DFT results

Sn2Ge5Si (Pmm2), neutral Ge vacancy (site 3 of 5), 32-atom cell, from the pure elements by DFT-PBEsol (remark: doubtful) -> E_f 1.96 eV
Sc3PdGaSn (I4/mmm) by WC (remark: doubtful: it includes the strain energy of another functional's geometry) -> ΔHf -0.71 eV per atom
TiPt2Se3Te3 (P3m1), Cl at the Te position (Cl_Te) (site 3 of 3), 1 out of 12 by r²SCAN+rVV10 (remark: doubtful: it includes the strain energy of another functional's geometry) -> substitutional energy -0.10 eV
Pb7Se6Te (001) (C2/m), film thickness 9.6 Å by DFT (LDA) -> IP 4.76 eV
Li4Mg4BiAs3 (P-43m) by PET-OMAD-S (machine-learned potential) -> ΔHf -0.64 eV per atom
Hf2S (11-20) (P-3m1), film thickness 5.1 Å by PET-OMat-S (machine-learned potential) -> E_surf 1.57 J m-2
T2-Ta5B2Si by rev-vdW-DF2 -> near-Fermi-level density of states (DOS, window half-width ≈ 0.4 eV) 0.348 states/eV per atom
Co6Pd (100) (I4/mmm), film thickness 3.8 Å by DFT-PBEsol -> E_vac − EF 4.43 eV
V3B4 (C2/m) by DFT-PBEsol -> volume 8.3 Å³/atom; vs expt.: V3B4 (Immm): volume 8.52 Å³/atom (diffraction)
MgCd3SeTe3 (P3m1), neutral Te-on-Cd antisite (next to 1 Se and 3 Te), 32-atom cell by hybrid DFT (HSE06) -> calculated largest gap near EF 0.752 eV, calculated energy gap between occupied and unoccupied states 0.752 eV
Ca3Y (P4/nmm) by HISS -> calculated band gap Eg 0.00 eV
LaYO3 (Imma), Ca substituting for La, 1 in 6 by DSH -> calculated energy gap between occupied and unoccupied states 3.066 eV, net spin magnetisation per cell 1 Bohr magnetons, maximum local spin moment 0.742 Bohr magnetons
Zr2BTe (P63/mmc) by PET-MAD-S 1.6 (machine-learned potential) -> modulus of rigidity (Hill average) 84.75 GPa, E_Hill 203.7 GPa, elastic tensor component C11 205.9 GPa, elastic tensor component C12 50.88 GPa, elastic tensor component C13 71.78 GPa, elastic tensor component C33 228.7 GPa
AmSb (R-3m), Cd at the Sb position (Cd_Sb), 1 out of 14 by DFT (LDA) -> substitutional energy 2.16 eV
GeSc2Te4 (100) (I-4m2), film thickness 8.7 Å by DFT (r2SCAN) -> E_surf 0.30 J m-2
SrTl2O2 (R-3m), Pb at the Tl position (Pb_Tl), 1 out of 14 by rVV10 -> substitutional energy 0.51 eV
LiGaI4 (I-4), Al at the Ga position (Al_Ga), 1 out of 5 by hybrid DFT (HSE06) -> calculated largest gap near EF 3.906 eV, calculated energy gap between occupied and unoccupied states 3.906 eV
PoBiBr (P3m1) by r²SCAN+D3(BJ) -> electron effective mass m* 0.14 m_e
Pd8GaGe2 (001) (Immm), film thickness 5.8 Å by hybrid DFT (HSE06) -> E_vac − EF 5.00 eV
Ga4AlP4Sb (010) (Cm), film thickness 7.9 Å by DFT (r2SCAN) -> E_surf 0.78 J m-2
Sr3Sn2O7 (Cmcm), K at the Sr position (K_Sr) (5-fold site), 1 out of 12 by DFT (r2SCAN) -> net spin magnetisation per cell 1 Bohr magnetons, maximum local spin moment 0.103 Bohr magnetons
K2SrThSe4 (P2/m) by RS-DDH -> calculated largest gap near EF 3.339 eV, calculated energy gap between occupied and unoccupied states 3.339 eV
SrRh6GeAs3 (P-6m2) by hybrid DFT (HSE06) -> near-Fermi-level density of states (DOS, window half-width ≈ 0.4 eV) 0.350 states/eV per atom
4H-SiC, Re at the Si position (Re_Si) (site 1 of 2), 1 out of 16 by DFT (r2SCAN) -> a-axis length 3.100 Å, cell length c 10.15 Å, average distance from the dopant site to its 4 nearest neighbors 1.996 Å, ΔV_atom/V_atom 2.194 %
Hf2TiS4Se2 (P-3m1) by MACE-MPA-0+D3(BJ) (machine-learned potential) -> modulus of rigidity (Hill average) 24.90 GPa, E_Hill 62.58 GPa, elastic tensor component C11 137.4 GPa, elastic tensor component C12 26.58 GPa, elastic tensor component C13 15.18 GPa, elastic tensor component C33 48.06 GPa
Ba6Mg6In4GaGe (P-62m) by mBEEF -> near-Fermi-level density of states (DOS, window half-width ≈ 0.4 eV) 0.742 states/eV per atom, E_mix (ref. Ba3Mg3In2Ga and Ba3Mg3In2Ge, both P-62m) 2.989 meV atom⁻¹
ordered HfS0.5Se1.5, ultrathin sheet by DFT-PBEsol -> IP 5.58 eV
Ca4O3F2 (C2/m) by DFT-PBEsol -> bulk elastic modulus 82 GPa
PtAu (P63/mmc) by r²SCAN+SOC -> ΔHf 0.03 eV per atom
Ni9Hf4Ti5 (P31m) by DFT (r2SCAN) -> magnetic moment 0.12 μB/atom
LaFeSi3 (I4mm), (100) surface, 6.2 Å film by r²SCAN+rVV10 -> calculated band gap Eg 0.00 eV
Hf5C4N (C2/m), Zr at the Hf position (Zr_Hf) (site 1 of 3), 1 out of 15 by MACE-MPA-0 (machine-learned potential) -> substitutional energy 0.33 eV